Computed values

We ran DFT (PBEsol) on Pd<sub>2</sub>SnS<sub>6</sub> (palladium tin sulfide) (space group C2/m, #12) (using the Pd<sub>2</sub>GeS<sub>6</sub> cell parameters) and found that its calculated smallest direct gap is 0.899 eV.
We ran r2SCAN+rVV10 on Ge<sub>2</sub>Si<sub>7</sub>C<sub>3</sub> (space group Cm, #8) and found that its density of states within about 0.4 eV of the Fermi level is 0.099 states/eV per atom.
When La<sub>5</sub>SeP<sub>4</sub> (space group R-3m, #166) is calculated with r2SCAN+rVV10, the calculated band gap is 0.00 eV.
We ran PET-OMat-S (machine-learned potential) on Co<sub>2</sub>PtAl<sub>4</sub> intermetallic (space group R3m, #160) (R3m atomic arrangement with 75% mixed pairs) and found that its shear modulus (Hill average) is 82.47 GPa, its Young's modulus (Hill average) is 208.4 GPa, its highest zone-centre vibration of the computed cell is 373.6 cm⁻¹, its energy relative to the R-3m order with 100% unlike pairs is -26.03 meV/atom, its Poisson's ratio (Hill average) is 0.264 and its longitudinal speed of sound in a polycrystal is 5.975 km/s.
When Ba<sub>2</sub>Mo<sub>3</sub>O<sub>8</sub> (barium molybdenum oxide) (space group C2/m, #12) is calculated with r2SCAN meta-GGA, the mean distance from the Mo site to its 6 nearest neighbours is 2.057 Å.
When Sc4Ag2HgAl (space group R-3m) (on the lattice of Sc4Ag2ZnAl) is calculated with PET-OMat-S (machine-learned potential), the bulk modulus is 91 GPa.
We ran r2SCAN meta-GGA on MnPd<sub>2</sub> intermetallic (space group C2/m, #12) and found that its lattice constant a is 8.468 Å, its lattice constant b is 3.996 Å, its lattice constant c is 5.473 Å, its density is 9.915 g/cm³, its mean distance to the nearest neighbour is 2.703 Å and its β of the conventional cell is 104.4 °.
When RhNiCu2Al4 (space group Imm2) is calculated with optPBE-vdW (remark: doubtful: it includes the strain energy of another functional's geometry), the energy of formation is -0.52 eV per atom.
When InAl<sub>2</sub>BN<sub>4</sub> (space group Cm, #8) is calculated with LAK, the mean electron mass is 0.30 electron masses.
When RbNaCdTe<sub>2</sub> (rubidium sodium cadmium telluride) (space group C2, #5) is calculated with DD-RSH-CAM, the calculated band gap is 2.13 eV.
When ordered LaMg<sub>2.5</sub>Zn<sub>1.5</sub> (space group C2, #5) is calculated with r2SCAN meta-GGA, the energy of formation is -0.10 eV per atom.
When UCdO4 (space group Cmmm) (+0.8% uniaxial strain along [001]) is calculated with DFT (PBEsol), the volume is 14.1 Å³ per atom. Experimentally, unstrained UCdO4 (Cmmm) has a volume of 14.09 Å³/atom (diffraction).